Computed values

PET-OMat-S (machine-learned potential) gives Zn3As2 (Ia-3) (under biaxial strain of +2% in the (001) plane) a volume of 21.5 A^3/atom. In the lab, unstrained Zn3As2 (Pn-3m) shows a volume of 19.61 Å³/atom (diffraction).
PBEsol gives rock-salt CdSe (+2.4% [111] uniaxial strain) (remark: doubtful) an electronic density of states near the Fermi level (within about 0.2 eV) of 0.169 states/eV per atom.
PBEsol gives MnBaO3 (R3m) (under biaxial strain of +3% in the (0001) plane) a largest local spin magnetic moment μ_spin of 2.552 μ_B, a strain energy of 17.04 meV per atom and a mean in-plane normal stress in the tension-positive convention of 7.215 GPa. In experiments on unstrained MnBaO3 (P63/mmc), the ordered moment is 1.31 μB (for Mn, 1.7 K, neutron powder diffraction).
PBE predicts that Hg4As2S (P4/mmm) has a density of 9.100 g/cm^3, a mean nearest-neighbor separation of 2.817 Å, a unit cell dimension a of 5.647 Å, a c-axis length of 5.632 Å and an avg. 1NN shell distance (Hg site) of 2.821 Å.
HSE06@PBE gives AlB7N8 (P-6m2) a theoretical bandgap energy of 4.15 eV.
MACE-MPA-0 (machine-learned potential) gives MgBaLi2AsPO8 (P3) a heat of formation of -2.49 eV atom⁻¹.
WC gives AuO2 (Fd-3m) a heat of formation of 0.25 eV atom⁻¹.
LDA gives AgRbF3 (Pm-3m) a K_0 of 82 GPa.